With DFT-LDA, we obtain for Vac$_{Se}^{0}$ (site 2 of 3) in ordered Sn$_{0.4}$Ge$_{0.6}$S$_{0.4}$Se$_{0.6}$ [No. 8] (30-atom cell, from the pure elements) (remark: doubtful: it includes the strain energy of another functional's geometry) a formation enthalpy of 2.5 eV. Calculations on Te$_{Fe}^{0}$ in titanium iron telluride (TiFeTe) [No. 216] (48-atom cell, from the pure elements) with HSE06 hybrid DFT yield a formation enthalpy of 6.6 eV. With r2SCAN meta-GGA, we obtain for an intermetallic La$_{2}$Pd$_{6}$Sn(10-10) slab [No. 164] (9.9 Å film) a surface energy of 1.3 J m⁻². Calculations on Ge$_{3}$C [No. 44] with DFT-LDA yield an E$_{form}$ of 0.4 eV per atom. With HSE06 hybrid DFT, we obtain for Vac$_{S}^{0}$ (site 1 of 3) in ordered PbS$_{0.75}$Se$_{0.25}$ [No. 10] (32-atom cell, from the pure elements) (remark: doubtful: it includes the strain energy of another functional's geometry) a formation enthalpy of 2.2 eV. Calculations on Sn$_{Mg}$ in intermetallic MgTi [No. 129] (1 in 18) with HSE06 hybrid DFT (remark: doubtful: it includes the strain energy of another functional's geometry) yield a substitutional energy of -0.6 eV. With rSCAN, we obtain for intermetallic RuCoAg$_{2}$ [No. 164] an average DOS within approximately ±0.4 eV of the Fermi level of 0.717 states/eV per atom, a spin polarization P close to the Fermi level of -41.30 % and a largest on-site spin moment of 1.973 Bohr magnetons. Calculations on a slab model of the (0001) surface of intermetallic Mg$_{2}$CuAl (about 13 Å thick (on the ordered crystal's own axes)) with HSE06 hybrid DFT yield a calculated electronic band gap of 0.0 eV. Calculations on Nb3Sb [Pm-3n] with optB88-vdW (remark: doubtful: the average over energy may be far from the value at the Fermi level itself, and can even change the other way) yield an average DOS within approximately ±0.4 eV of the Fermi level of 0.768 states/eV per atom. With r2SCAN meta-GGA, we obtain for zirconium (Zr) [No. 225] an average DOS within approximately ±0.2 eV of the Fermi level of 1.416 states/eV per atom and an average Fermi velocity of 4.963 10⁵ m/s. Calculations on Te$_{S}^{0}$ (site 1 of 3) in ordered ZnS$_{0.6}$Te$_{0.4}$ [No. 8] (30-atom cell, from the pure elements) with HSE06 hybrid DFT yield a formation enthalpy of 0.7 eV. With DFT (PBEsol), we obtain for a slab model of the (001) surface of calcium ruthenium trioxide (CaRuO$_{3}$) (about 8 Å thick, with S for the outermost O) a net magnetization of 0.1 μB/atom. Calculations on hexagonal Nb2WCN2 [P-6m2, hexagonal] with DFT (PBEsol) (remark: without LO-TO splitting) yield a highest optical phonon frequency at Γ of 692 cm^-1. With DFT (PBEsol), we obtain for ordered CdGeAs$_{1.5}$P$_{0.5}$ [No. 5] an E$_{form}$ of -0.1 eV per atom. Calculations on the (010) surface of Mg2RhNiSb2 [Ibam] (12.4 Å film) with PBEsol+DMFT yield a calculated electronic band gap of 0.0 eV. With HSE06 hybrid DFT, we obtain for the (101) surface of hafnium titanium silicide (HfTi$_{2}$Si$_{2}$) [No. 127] (9.0 Å film) (remark: doubtful: it includes the strain energy of another functional's geometry) a surface energy of 2.5 J m⁻². Calculations on a Cs$_{2}$PbCl$_{2}$At$_{2}$(100) slab [No. 139] (8.5 Å film) with DFT (PBEsol) yield a conduction band minimum below the vacuum level of 2.8 eV. With r2SCAN meta-GGA, we obtain for ordered Hg$_{0.2}$Zn$_{0.8}$S$_{0.2}$Te$_{0.8}$ [No. 22] a threshold energy for strong absorption (10 per micrometer) of 1.993 eV, a reflectivity R(λ = 589 nm) of 28.72 %, an index of refraction at 589 nm of 3.198, an optical extinction coefficient at a wavelength of 589 nm of 0.569, an index of refraction at 193 nm of 1.857 and an optical extinction coefficient at a wavelength of 193 nm of 2.284. Calculations on Y$_{4}$Cu$_{4}$O$_{4}$Se$_{3}$S [No. 107] with HSE06 hybrid DFT yield a calculated electronic band gap of 2.5 eV. With DFT (PBEsol), we obtain for Rb$_{2}$GeClI$_{2}$Br [No. 71] a compression modulus of 17 GPa. With r2SCAN meta-GGA, we obtain for Cd$_{Cu}$ (site 1 of 2) in Cu$_{2}$SbTe$_{3}$ [No. 9] (1 in 12) a lattice parameter a of 7.009 Å, a length of lattice vector b of 14.74 Å, a c-axis lattice parameter of 7.181 Å, an average distance from the impurity site to the 4 nearest atoms of 2.839 Å and a volume change per atom of 2.328 %. Calculations on Zn$_{Ga}$ in magnesium rhodium gallium boride (Mg$_{2}$Rh$_{5}$GaB$_{2}$) [No. 127] (1 in 4) with HSE06 hybrid DFT yield a substitutional energy of 0.9 eV. With HSE06 hybrid DFT, we obtain for Mg4Si3GeP2As6 [P1] an average distance from Ge to its 4 nearest neighbors of 2.402 Å. In experiments on undoped SiO2 (P42/mnm), the optical gap is 8.75 eV (single crystal, 290 K, optical absorption threshold). Calculations on C$_{Si}$ in stishovite (silica) [No. 136] (1 in 16) with HSE06 hybrid DFT yield a calculated width of the largest electronic gap close to E$_{F}$ of 4.870 eV and a calculated energy separation between the highest filled and lowest empty states of 4.870 eV.